First-principles data

In₄Te₃ (Pnnm); r2SCAN+rVV10; density: 6.22 g/cm³; energy above competing phases: -1 meV/atom; cohesive energy: 2.96 eV/atom
BiMg₂AlO₆ (R3); hybrid DFT (HSE06); calculated least direct gap: 3.55 eV; density: 5.93 g/cm³; energy above competing phases: 44 meV/atom
NiGaGe (F-43m); DFT (r2SCAN); bulk modulus: 121 GPa
Sc₆FePd₂ (P6̄2m), compare: mixture; DFT-PBEsol; band gap in PBEsol: 0.00 eV
Th₃Ir₄Si₄ (Immm); DFT (r2SCAN); volume: 19 Å³ per atom
Rb₃Hf₂I₇ (C2/c); r2SCAN+rVV10; shear modulus: 9 GPa; Young's modulus: 23 GPa
Cs₂RuRh₃Sb₄ (C222); DFT-PBEsol; bulk modulus: 40 GPa
SrMn₄(PO₄)₆ (R3̄); hybrid DFT (HSE06); calculated band gap: 3.3 eV
Y₂PtGe (Amm2); DFT (r2SCAN); energy of formation: -1.2 eV per atom
Os₃B₄ (P6₃/mmc), (101̄0) face; DFT (r2SCAN); work function: 5.1 eV
LiCuCdGeS₄ (I4̄); hybrid DFT (HSE06); calculated band gap: 2.5 eV
KCu₂H₃P₂O₈F₂ (C2/m); DFT (r2SCAN); energy of formation: -1.8 eV per atom
La₁₇GdCu₆O₃₆ (Cm); r2SCAN+U; calculated band gap: 1.1 eV
NbSe (I4₁md), (114) face; r2SCAN+rVV10; surface energy: 1.0 J/m²
Sr₂Ho₃Ir₄Ge₄Si₆ (P4/mbm); DFT (r2SCAN); volume: 19 Å³ per atom
LaYAl₂O₆ (Pmc2₁), (201) face; DFT (r2SCAN); surface energy: 1.6 J/m²
Ag₂CuNbTe₄ (P4̄2m); DFT (r2SCAN); calculated band gap: 1.1 eV
Cu₂₄Al₇Sn (Pm3̄m); DFT (r2SCAN); volume: 12 Å³ per atom
ZrSi (I4₁/amd); DFT (r2SCAN); volume: 18 Å³ per atom [lab value: ZrSi (Cmcm): volume = 17.49 Å³/atom (diffraction)]
CeTe₂I₂ (C2/m), (001) face; r2SCAN+rVV10; ionization potential: 5.6 eV
K₃AuO₂ (P4₁2₁2); DFT (r2SCAN); density: 4.49 g/cm³; energy above competing phases: -101 meV/atom; cohesive energy: 3.11 eV/atom
Ba2AgGaO4 (P4/mmm), (112) surface; DFT (r2SCAN); surface energy: 0.8 J/m²
Mg3Cu2Be (Fd-3m), (311) surface; DFT (r2SCAN); surface energy: 1.3 J/m²
CaNi4B (P6/mmm); DFT-PBEsol; calculated band gap: 0.0 eV
WPN (P3m1), (112̄0) face; DFT (r2SCAN); surface energy: 2.7 J/m²
CsBa₂Pu₂O₆F (Cmcm); r2SCAN+rVV10 (remark: the magnetic order is undecided); net moment: 0.7 μB per atom
PtTi4O10 (P42/mnm); r2SCAN+U; net moment: 0.0 μB per atom
Li₂MgHfO₄ (P2/c); DFT (r2SCAN); density: 5.89 g/cm³; energy above competing phases: 5 meV/atom; cohesive energy: 5.82 eV/atom
Ag₃Po₂ (Pmma); DFT (r2SCAN); shear modulus: 10 GPa; Young's modulus: 28 GPa
RbZnSb (P6₃/mmc), (0001) face; HSE06, as a correction to r2SCAN+rVV10 (remark: about 2.4 eV more on a face of like energy); ionisation energy by HSE06 at the most stable face: 1.33 eV; electron affinity by HSE06: 0.07 eV
Mg3HgO2F4 (Cmcm); hybrid DFT (HSE06); volume: 15 Å³ per atom
BaSe₂ (P6₃/mmc), (112̄0) face, atoms: as cut; r2SCAN+rVV10; semilocal ionisation energy: 4.39 eV; semilocal electron affinity: 2.62 eV